Simulation summary

Cd1 Ge1 La1 (P6₃/mmc, #194), using the LaAuGe cell parameters by r2SCAN -> N(E) within ~0.2 eV of EF 0.769 states/eV per atom
GaAlN2 (P4/mmm) by r2SCAN -> lowest ω_opt(Γ) (< 0 if imaginary) 237.2 cm⁻¹
LaVBN (P4/nmm), on the lattice of LaNiBN by r2SCAN -> N(E) within ~0.2 eV of EF 0.633 states/eV per atom
C1 N3 Ti3 V1 (P4mm, #99) by SevenNet-l3i5 (machine-learned potential) -> lowest ω_opt(Γ) (< 0 if imaginary) 146.0 cm⁻¹
Ca1 F2 (Fm3̄m, #225) by PBEsol -> mass density 3.248 g/cm^3, unit-cell parameter a 5.425 Å, average distance from the Ca site to its 8 nearest neighbors 2.349 Å; vs experiment: density 3.18 g/cm³ (natural), a = 5.46 Å (cubic)
rock-salt YS (Fm-3m), +1.6% biaxial strain in the (001) plane by rev-vdW-DF2 -> volume per atom 21.4 Å³/atom; vs experiment: unstrained YS (Fm-3m): volume 20.65 Å³/atom (diffraction)
CuAu-ordered Ga₂PAs, biaxial ε∥ = -3%, (001) plane by GFN1-xTB (tight binding) -> strain energy per atom 14.09 meV atom⁻¹, avg. in-plane stress (+ = tension) -3.317 GPa
Cd1 Hg1 Te2 (P3m1, #156) by PET-OMAD-S (machine-learned potential) -> formation enthalpy -0.25 eV per atom
kotulskite (PdTe) (P63/mmc) by PBEsol -> unit-cell parameter a 4.159 Å, c-axis length 5.613 Å, mass density 9.242 g/cm^3, average nearest-neighbor distance 2.781 Å, smallest first-neighbour distance of tellurium 2.781 Å, distance from tellurium to the furthest atom in its first coordination sphere 2.781 Å; vs experiment: a = 4.135, c = 5.674 Å (NiAs type), density 9.18 g/cm³ (kotulskite, nickeline type)
L12 MgAg₃ (Pm3̄m, #221), biaxial ε∥ = -0.8%, (001) plane by PBE (remark: doubtful) -> strain energy per atom 0.520 meV atom⁻¹
wurtzite InN (P6₃mc, #186) by PBE+SOC -> volume per atom 16.1 Å³/atom; vs experiment: volume 15.39 Å³/atom (diffraction)
2H-SiC (P6₃mc, #186), biaxial ε∥ = +0.5%, (101̄0) plane by HSE06@PBE -> calculated smallest valence-to-conduction band gap at the same k-point 5.056 eV; vs experiment: unstrained SiC (3C, F-43m): smallest direct gap 6.0 eV (298 K)
ZnSiN2 (R-3m), +1% biaxial strain in the (11-20) plane by PET-OMat-S (machine-learned potential) -> volume per atom 8.9 Å³/atom
CsCl-type TiFe by PBEsol -> volume per atom 12.4 Å³/atom; vs experiment: volume 13.18 Å³/atom (diffraction)
Ge1 O4 Si1 (I4̄, #82) by LDA (remark: doubtful) -> direction-averaged hole mass mh (harmonic mean) 3.643 m_e
C2 N1 Ru1 Ti2 (P3̄m1, #164) by PET-OMat-S (machine-learned potential) -> bulk modulus B 272 GPa
Al1 As2 B1 (R3m, #160), biaxial ε∥ = +0.8%, (0001) plane by HSE06 -> calculated smallest valence-to-conduction band gap at the same k-point 1.259 eV
Cu1 Ta2 W1 (P4/mmm, #123) by MACE-MPA-0 (machine-learned potential) -> lowest ω_opt(Γ) (< 0 if imaginary) 87.56 cm⁻¹
2H-SnS₂, biaxial ε∥ = -0.5%, (0001) plane by LDA -> volume per atom 21.6 Å³/atom
Mg4 Se1 Te3 (Cm, #8) by PET-OMAD-S (machine-learned potential) -> shear sound speed (polycrystalline) 1.769 km s⁻¹, θD from elastic constants 187.9 K
MgZnSe2 (P3m1), -0.5% biaxial strain in the (0001) plane by PBE -> calculated bandgap 1.70 eV
Al3 N1 P2 (P3m1, #156), biaxial ε∥ = -1.6%, (112̄0) plane by HSE06 -> calculated smallest valence-to-conduction band gap at the same k-point 0.945 eV
Mo2 Ta1 W1 (Fm3̄m, #225) by PBEsol (remark: doubtful) -> ρ(300 K) 4.7 uOhm cm
Be1 O4 S1 (I4̄, #82), biaxially strained by +2.4% in the (001) plane, cell otherwise fixed by LDA (remark: doubtful) -> direction-averaged hole mass mh (harmonic mean) 4.847 m_e